First-principles data

At the HSE06 level, HfTaAsP in P6₃mc (remark: doubtful: it includes the strain energy of another functional's geometry) shows a heat of formation of -1.0 eV per atom. According to PBEsol, YScAgIn in F-43m has a heat of formation of -0.4 eV per atom. According to r2SCAN, Bi2In2S5O in P1 has a heat of formation of -0.7 eV per atom. At the r2SCAN level, SrLuAuSTe₂ in Cmcm shows a heat of formation of -1.4 eV per atom. According to r2SCAN+rVV10, TiMo₃Si₂C₆ in P3m1 (remark: doubtful: it includes the strain energy of another functional's geometry) has a heat of formation of 0.1 eV per atom. At the vdW-DF-C09 level, Hg₄S₂SeTe in Amm2 shows a heat of formation of -0.3 eV per atom. According to PBEsol, BeZn₂O₃ in Imm2 has a heat of formation of -1.9 eV per atom. According to RPA@r2SCAN, TiV₂Mo in F-43m has a heat of formation of 0.0 eV per atom. According to PBEsol, Hf₂Al in P-62m has a heat of formation of -0.2 eV per atom. According to LDA, Fe₆CoNi₃ in Amm2 (remark: doubtful: it includes the strain energy of another functional's geometry) has a heat of formation of 0.0 eV per atom. According to HSE06, V₃Rh₂Pt in P4/mmm has a heat of formation of -0.5 eV per atom. According to HSE06, Ti₂WRu in Fm-3m has a heat of formation of -0.3 eV per atom. At the PET-MAD-S 1.6 (machine-learned potential) level, Cs₂CaI₄ in I4/mmm shows a heat of formation of -2.0 eV per atom. According to SCAN, HfW₃Se₇Te in P3m1 (remark: doubtful: it includes the strain energy of another functional's geometry) has a heat of formation of -0.6 eV per atom. At the LDA level, La₂PtGe₃ in Imm2 (remark: doubtful: it includes the strain energy of another functional's geometry) shows a heat of formation of -0.9 eV per atom. At the HSE06 level, TiWN₂ in P-6m2 (remark: doubtful: it includes the strain energy of another functional's geometry) shows a heat of formation of -0.8 eV per atom. According to r2SCAN, AuTlI2Br2 in C2/c (remark: doubtful: it includes the strain energy of another functional's geometry) has a heat of formation of -0.5 eV per atom. According to MACE-MPA-0 (machine-learned potential), Pd8Au2AlIn in P-1 has a heat of formation of -0.4 eV per atom. At the LDA level, MoFeCoSi in F-43m (remark: doubtful: it includes the strain energy of another functional's geometry) shows a heat of formation of -0.2 eV per atom. At the PBEsol level, Hf₄CO₃ in P4/mmm shows a heat of formation of -1.9 eV per atom. According to PET-OMAD-S (machine-learned potential), La₂Ru₂SiGe in Imma has a heat of formation of -0.8 eV per atom. When TaPd3 (I4/mmm) is measured, the formation enthalpy is -144.4 kJ/mol (direct synthesis calorimetry at 1473 K). At the PBEsol level, D022 TaPd3 in I4/mmm shows a heat of formation of -0.5 eV per atom. At the HSE06 level, ordered Si₀.₆₂₅Ge₀.₃₇₅ in Cm shows a heat of formation of 0.0 eV per atom. According to WC, Lu₆WO₁₂ in R-3 (remark: doubtful: it includes the strain energy of another functional's geometry) has a heat of formation of -3.5 eV per atom.